Crystal & Space group & System & Method & Remark & Net moment [μB/atom] & observed \\
\hline
FePdAs & P$\bar{6}$2m & - & RPBE & - & 0.91 & - \\
DyNbS$_{4}$ & I$\bar{4}$m2 & under 3 GPa pressure & DFT (PBEsol) & - & 0.84 & - \\
Fe$_{2}$Pt$_{3}$Ni$_{3}$ & P4mm & (001) in-plane biaxial strain of +2% & LDA (VWN) & - & 1.10 & - \\
Mn$_{2}$AsPS$_{6}$ & - & 2D sheet, biaxially strained in plane by +1.5% & DFT-LDA & - & 0.80 & - \\
ScBi$_{2}$FeO$_{6}$ & R3 & strained +6.75% in shear between [11$\bar{2}$0] and [0001] & PBEsol0 & not the ground state & 0.50 & - \\
HfZrVO$_{6}$ & P3m1 & - & PW91 & - & 0.11 & - \\
L12 Fe$_{3}$Ni & - & - & DFT (PBE) & - & 1.78 & - \\
NaCrO$_{2}$ & C2/m & - & rev-vdW-DF2 & - & 0.00 & - \\
Mn$_{2}$O$_{3}$ & R$\bar{3}$c & ferromagnetic (10$\bar{1}$0) planes stacked antiferromagnetically & DFT (PBEsol) & - & 0.00 & - \\
MgCuW$_{2}$O$_{8}$ & P2 & - & DFT (PBEsol) & - & 0.08 & - \\
LiFeS$_{2}$O$_{8}$ & P2$_{1}$ & - & r2SCAN meta-GGA & - & 0.00 & - \\
PdFe & P4/mmm & lattice parameters set to NiFe values & DFT (PBE) & - & 1.51 & unstrained PdFe (alloy, Fm-3m): saturation moment per atom 1.685 μB (magnetic induction) \\
Y2FeAlO6 & P4/mmm & at 12 GPa & revTPSS & - & 0.11 & - \\
Pb$_{2}$FeCoO$_{6}$ & Fm$\bar{3}$m & under 8 GPa pressure & DFT-LDA & - & 0.40 & - \\
Sr$_{2}$CoSbO$_{6}$ & C2/m & - & PBE+U & - & 0.00 & - \\
Ni & I4/mmm & - & DFT (PBEsol) & - & 0.00 & Ni (fcc, Fm-3m): saturation moment per atom 0.616 μB (ground state, T = 0) \\